Calculated properties

| formula | symmetry | system | theory | remark | result | expt. |
|---|---|---|---|---|---|---|
| wurtz-stannite Ag2CdGeS4 | - | selenium replacing sulfur (site 2 of 3), 1 out of 16 | PBEsol | - | computed maximum gap around the Fermi energy 0.439 eV; computed energy separation between the highest filled and lowest empty states 0.439 eV | undoped Ag2CdGeS4 (Pna21): optical gap 2.32 eV (at an unstated temperature, by diffuse reflectance spectroscopy) |
| hexagonal V4GeSiN2 | P-6m2 | (11-20) slab, 5.9 Å thick film | LDA | - | E_vac − EF 4.5 eV | - |
| SrCaZnAs2 | Cmc21 | (110) surface, 8.2 Å film | r²SCAN | - | E_vac − E_VBM 3.3 eV | - |
| FePtPd2Ni12 | Pmm2 | neutral Ni vacancy (site 5 of 8), 32-atom cell | PBEsol | - | density of states within about 0.4 eV of the Fermi energy 1.372 states/eV per atom; spin polarization near the Fermi level -61.21 %; maximum atom-resolved spin moment 2.890 μ_B | - |
| 1T-SnSe2 | P-3m1 | calcium replacing tin, 1 out of 9 | HSE06+D3(BJ) | doubtful: it includes the strain energy of another functional's geometry | substitution energy E_sub -0.4 eV | - |
| monoclinic Pt4S2Se3Te3 | Pm | neutral platinum monovacancy (site 2 of 4), 24-atom supercell | rMS-RPBEl | - | density of states within about 0.4 eV of the Fermi energy 0.327 states/eV per atom | - |
| orthorhombic Ta3W2Mo | Cmmm | neutral tungsten monovacancy (site 3 of 3), 36-atom simulation cell, with respect to the elemental phases | r²SCAN | - | defect formation enthalpy ΔHf 3.3 eV | - |
| hexagonal Zr3PdAu2Zn3 | P-62m | (10-10) slab, 6.4 Å thick film | HISS | doubtful: it includes the strain energy of another functional's geometry | E_surf 2.0 J/m2 | - |
| rhombohedral Sc4Pd2AuGa | R-3m | tin replacing gallium, 1 out of 4 | SCAN+rVV10 | - | density of states within about 0.4 eV of the Fermi energy 0.609 states/eV per atom | - |
| tetragonal Pt8In2P | P4/mmm | - | r²SCAN | - | a 3.971 Å; unit cell dimension c 11.10 Å | a = 3.95, c = 11.02 Å (tetragonal) |
| Hf2AlC MAX phase | P6_3/mmc | (10-10) slab, 11.2 Å thick film | r²SCAN | - | E_vac − EF 3.9 eV | - |
| monoclinic WMoSTe3 | Cm | arsenic replacing tellurium (site 1 of 3), 1 out of 12 | HSEsol | doubtful | total spin magnetic moment of the cell 0.250 μ_B; maximum atom-resolved spin moment 0.076 μ_B | - |
| tetragonal KLi2SbSe4 | I-42m | - | LDA | doubtful: it includes the strain energy of another functional's geometry | E_f -0.8 eV atom⁻¹ | - |
| orthorhombic ScZrZn3 | Cmcm | - | PBEsol | - | elastic Debye temperature θD 356.0 K | - |
| In5AlAs4Sb2 | P1 | neutral As vacancy (site 4 of 4), 24-atom cell | PBEsol | - | computed energy separation between the highest filled and lowest empty states 0.000 eV | - |
| orthorhombic IrCuAl2 | Cmme | cadmium replacing iridium, 1 out of 8 | r²SCAN | doubtful: two programs disagree under PBEsol | substitution energy E_sub 4.9 eV | - |